Computed values

TiNbO$_{4}$ (space group P$\bar{4}$m2, #115) by GGA-PBE -> formation enthalpy -2.65 eV per atom
Fe$_{3}$PtNi (space group P4mm, #99) by GGA-PBEsol -> formation enthalpy -0.04 eV per atom
Ti3Mo2Cu5 (space group P3m1) by EAM (force field) -> K$_{0}$ 107 GPa
hafnium disulphide (space group Fd$\bar{3}$m, #227) by PET-MAD-S 1.6 (machine-learned potential) -> polycrystalline longitudinal sound velocity 3.902 km s⁻¹, transverse sound velocity v$_{t}$ of the polycrystalline aggregate 2.300 km s⁻¹, elastic Debye temperature θ$_{D}$ 266.3 K
LiCrS$_{2}$ (space group P$\bar{3}$m1, #164) by CHGNet 0.3.0 (machine-learned potential) (remark: not the ground state) -> cell volume per atom 16.0 A^3/atom; vs experiment: volume 15.57 Å³/atom (diffraction)
CrOBr, sheet by PBE+U -> reciprocal of the direction-averaged inverse hole effective mass 0.836 mₑ, max. atomic spin moment m$_{s}$ 3.010 μB
HfRuMoN$_{3}$ (space group I4mm, #107), 4 GPa by GGA-PBEsol -> ΔV/V -1.634 %
LaPb$_{2}$TaO$_{6}$ (space group R$\bar{3}$, #148) by WC -> calculated E$_{g}$^dir 2.721 eV
Ba2Hf2SiCl5 (space group Immm) by GGA-PBE -> average DOS within approximately ±0.2 eV of the Fermi level 0.267 states/eV per atom
Cs$_{2}$Pb$_{2}$Cl$_{3}$Br$_{3}$ (space group Cm, #8), -0.8% equibiaxial strain in (100) by LDA -> calculated E$_{g}$^dir 1.391 eV; vs experiment: unstrained CsPbBr1.5Cl1.5 (alloy, Pnma): band gap 2.6 eV (diffuse reflectance)
LiHg$_{3}$ (space group P6$_{3}$/mmc, #194), +3.6% (0001) biaxial strain, out-of-plane dimension fixed by PET-OMat-S (machine-learned potential) -> E$_{strained}$ − E$_{unstrained}$ 7.112 meV/atom, average in-plane normal stress (+ tensile, − compressive) 1.162 GPa
Ti$_{2}$HfCN$_{2}$ (space group P3m1, #156) by PET-OMAD-S (machine-learned potential) -> C44 191.7 GPa
ordered NiSi$_{0.25}$Ge$_{0.75}$ (space group Pm, #6), +2% equibiaxial strain in (001) by GGA-PBEsol -> cell volume per atom 13.0 A^3/atom
SnCuO2 (space group P4mm) by PBE+D3(BJ) -> Fermi-surface average of v$_{F}$ 3.172 10⁵ m/s, G$_{Hill}$ 15.97 GPa, Young's modulus E in the Hill approximation 42.11 GPa, C11 141.3 GPa, C12 86.86 GPa, C13 27.44 GPa
D022 titanium trialuminide (space group I4/mmm, #139), uniaxial strain ε = -1.6% along [110] by r²SCAN -> cell volume per atom 15.4 A^3/atom
ZnBi$_{2}$O$_{6}$ (space group Pmn2$_{1}$, #31), uniaxial strain ε = +1.2% along [010] by GGA-PBE -> calculated bandgap energy 0.00 eV; vs experiment: unstrained ZnBi2O6 (P42/mnm): optical gap 1.7 eV (diffuse reflectance)
ZrSi$_{5}$C$_{6}$ (space group P3m1, #156) by GFN1-xTB (tight binding) -> C44 -79.47 GPa
Fe$_{2}$PtPd (space group P4/mmm, #123), ferromagnetic (110) planes stacked antiferromagnetically by GGA-PBE -> cell volume per atom 13.9 A^3/atom
Hf4Ti4Co7In15 (space group Imm2) by GGA-PBE -> total magnetic moment per atom 0.00 μB per atom
SrCuO$_{2}$ (space group P4/mmm, #123), in the unit cell of CaCuO$_{2}$ by MACE-MPA-0 (machine-learned potential) -> C44 82.78 GPa, Poisson's ratio (Voigt–Reuss–Hill average) 0.287, polycrystalline longitudinal sound velocity 7.159 km s⁻¹, transverse sound velocity v$_{t}$ of the polycrystalline aggregate 3.912 km s⁻¹, elastic Debye temperature θ$_{D}$ 565.8 K
GaBP$_{2}$ (space group P$\bar{6}$m2, #187) by rVV10 -> formation enthalpy 0.45 eV per atom
Cs$_{2}$PNO$_{6}$ (space group Pm, #6) by WC -> calculated E$_{g}$^dir 2.988 eV
BaSrHf2O6 (space group Fm-3m) by GGA-PBE -> calculated bandgap energy 3.75 eV
monoclinic hafnium dioxide by revTPSS -> calculated bandgap energy 4.03 eV; vs experiment: band gap 5.9 eV